Calculated properties

Within GGA-PBEsol, a neutral He interstitial in KLiHgF6 (space group P312) (27-atom cell) (remark: doubtful: the average over energy may be far from the value at the Fermi level itself, and can even change the other way) is found to have a DOS within ~0.4 eV of EF of 0.589 states/eV per atom. Within r²SCAN, LuSc5Hf2N8 (space group Immm) is found to have an E_form of -2.2 eV per atom. Within HSEsol, the (010) surface of La2MnNiO6 (space group P21/c) (film 8.1 angstroms in thickness) is found to have a net magnetic moment μ of 0.5 Bohr magnetons per atom. A Ga-on-Ge substitution (Ga_{Ge}) in Mg4Ir2GeSi (space group P-6m2) (on 1 of 4 sublattice sites) was studied in r²SCAN, where its energy of substitution equals 0.1 eV. Within r2SCAN+rVV10, the (11-20) surface of hexagonal perovskite rubidium cobalt trichloride (film 13.8 angstroms in thickness) (remark: doubtful: it includes the strain energy of another functional's geometry) is found to have a γ_surf of 0.2 J m-2. The (010) surface of Pd4Ni2Ge2Si (space group Amm2) (16.3 Å film) was studied in GGA-PBEsol, where its calculated VBM–CBM gap equals 0.0 eV. The (110) surface of Y5Pd4Ga (space group P4/mmm) (film 4.9 angstroms in thickness) was studied in r²SCAN, where its work function φ equals 3.0 eV. Within GGA-PBEsol, Ca4TeSF4 (space group Cmmm) (remark: doubtful: it relaxed to a cell whose proportions differ from the given one's by over 8%) is found to have an electron effective mass of 1.46 m_e. AgVO3 (silver vanadium trioxide) (space group P1) was studied in SCAN0, where its calculated largest spacing between adjacent energy levels near the Fermi level equals 3.729 eV and its calculated HOMO-LUMO gap equals 3.729 eV. PuB12 (plutonium dodecaboride) (space group Fm-3m) was studied in GGA-PBEsol, where its cell volume per atom equals 8 Å3/atom. Within vdW-DF3-opt1, Ti4GaGeN2 (space group P-6m2) is found to have a DOS within ~0.2 eV of EF of 0.494 states/eV per atom. Within GGA-PBEsol, Sc5PtAu4 (space group P4/mmm) is found to have a DOS within ~0.4 eV of EF of 0.817 states/eV per atom. Within PET-MAD-S 1.6 (machine-learned potential), Sr8Mg (space group I4/mmm) is found to have a B0 of 13 GPa. Fe substituting for Si in tetragonal SiS2 (space group I-42d) (6.25% Fe) was studied in GGA-PBEsol, where its total magnetization of the cell equals 4 Bohr magnetons and its highest spin moment of any atom equals 2.743 Bohr magnetons. SrAg7Zn5 (space group C2) was studied in GGA-PBEsol, where its DOS within ~0.4 eV of EF equals 0.339 states/eV per atom. The (100) surface of Zn2NBr (space group Pna21) (film 6.2 angstroms in thickness) was studied in HISS+SOC, where its calculated VBM–CBM gap equals 3.9 eV. Measurements on bulk Zn2NBr (Pna21) find a band gap of 3.28 eV.